DFT results

* SrMnSbF (P4/nmm), +3% uniaxial strain along [001], other dimensions held: PBEsol calculated band gap 0.32 eV
* trigonal Cd2Ga2O5 (P-3m1, #164), at 4 GPa: LDA+SOC calculated band gap 0.60 eV
* tetragonal LaIrGe3 (I4mm, #107), -1% biaxial strain in the (001) plane: PBEsol calculated band gap 0.00 eV; vs expt.: unstrained LaIrGe3 (I4mm): band gap = 0 eV (a metal, no gap)
* cubic KBi2 (Fd-3m, #227), +1.2% biaxial strain in the (001) plane: revPBE calculated band gap 0.00 eV; vs expt.: unstrained KBi2 (Fd-3m): band gap = 0 eV (a metal, no gap)